First-principles data

MVS predicts that HgCdTl4Si2Se8 (P-42m) has an average electron effective mass of 0.43 mₑ. r2SCAN+D3(BJ) gives 1T-silicon ditelluride (+1.5% uniaxial strain along [11-20]) an average volume per atom of 28 Å³ per atom. AM05 gives Rb2CoF6 (Fm-3m) (-1.2% uniaxial strain along [001]) a magnetization M of 0.1 μ_B/atom. vdW-DF-cx predicts that RhIr2Fe (I-4m2) has a mean density of states in a window of roughly ±0.2 eV centred on EF of 1.060 states/eV per atom, an average vF of 3.584 10⁵ m/s, a spin polarisation in the vicinity of the Fermi level of 4.18 % and a largest local magnetic moment (spin contribution) of 2.479 μB. HSE06 predicts that Ru2SrO6 (P-31m) has a theoretical band gap of 0.0 eV. Measurements on it find a band gap of 0.4 eV (single crystal, 10 K, Ru L3 RIXS). MACE-MPA-0 (machine-learned potential) gives BiPd2Te (P-6m2) (+2.4% uniaxial strain along [1-100]) an E(ε) − E(0) of 2.252 meV per atom and a uniaxial stress (+ tensile, − compressive) of 1.337 GPa. PET-MAD-S 1.6 (machine-learned potential) predicts that Sn2Ru (I4/mcm) has a VRH shear modulus G of 52.28 GPa, a Young's modulus (Voigt–Reuss–Hill average) of 135.6 GPa, a single-crystal elastic constant C11 of 202.2 GPa, a single-crystal elastic constant C12 of 68.93 GPa, a single-crystal elastic constant C13 of 78.26 GPa and a single-crystal elastic constant C33 of 152.7 GPa. PBEsol0 gives Ga5InAsSb5 (P3m1) (+1.2% uniaxial strain along [0001]) a theoretical direct band gap of 1.081 eV. LDA predicts that cabriite (SnCuPd2) (at 4 GPa) has a mean density of states in a window of roughly ±0.4 eV centred on EF of 0.463 states/eV per atom. rMS-RPBEl predicts that PtMgLiSb (F-43m) has a mean density of states in a window of roughly ±0.2 eV centred on EF of 0.120 states/eV per atom. BLYP predicts that Zr4N3 (Cmmm) has a mean density of states in a window of roughly ±0.2 eV centred on EF of 0.429 states/eV per atom. PBEsol gives B4NAsSb2 (Amm2) a ΔEf of 0.5 eV per atom. r2SCAN predicts that Cu4MgCaSr2Sb4 (C2/m) has a cell length a of 18.23 angstrom, a lattice parameter b of 4.449 angstrom, a length of lattice vector c of 7.726 angstrom, a density ρ of 5.722 g/cm³, an average distance from each atom to its closest neighbor of 2.781 angstrom and a lattice parameter β (conventional cell) of 114.7 °. GAM gives ZrNaPO5 (C2/c) (+3.6% biaxial strain in the (001) plane) a median energy of optical excitations of 8.761 eV, an E(ε) − E(0) of 15.01 meV per atom and a ⟨σ∥⟩ (tension positive) of 5.301 GPa. PBEsol gives Hg3S2Te (P63mc) a B0 of 51 GPa. r2SCAN gives GaAl (R-3m) (-1% biaxial strain in the (0001) plane) (remark: doubtful: the k-mesh, or the interpolation on it, may be too coarse) an E(ε) − E(0) of 1.630 meV per atom and a ⟨σ∥⟩ (tension positive) of -1.560 GPa. r2SCAN gives Ga2Co4VMg (P4/mmm) a theoretical band gap of 0.0 eV. r2SCAN gives InSe (indium monoselenide) (Pnnm) (remark: doubtful: it relaxed to a cell whose proportions differ from the given one's by over 8%) a median energy of optical excitations of 3.812 eV. PET-MAD-S 1.6 (machine-learned potential) gives SnInAg4Sb2 (P-4m2) a wavenumber of the lowest-lying optical phonon at the Brillouin zone centre (negative if imaginary) of 17.47 1/cm. GW (G0W0 from HSE06) predicts that MnMg4STe4 (I-4) has a theoretical band gap of 3.6 eV. SevenNet-0 (machine-learned potential) predicts that Pt4Co3Fe2 (C2/m) has a ΔEf of -0.1 eV per atom. MS-PBEl predicts that PbFe3 (P63/mmc) (on the lattice of Fe3Sn) has a magnetization M of 1.9 μ_B/atom. r2SCAN predicts that Ni5Mn3 (Cmmm) has a magnetization M of 1.8 μ_B/atom. TM predicts that Sc5In3 (P4/mmm) (remark: doubtful: it includes the strain energy of another functional's geometry) has a ΔEf of -0.4 eV per atom.